PBEsol predicts that CSi7 [Amm2, orthorhombic] (at 1.5 GPa) has a calculated Eg of 0.0 eV. PET-OMAD-S (machine-learned potential) predicts that osbornite (TiN) has a volume of 9 Å³ per atom. Experimentally, TiN (Fm-3m) has a volume of 9.49 Å³/atom (diffraction).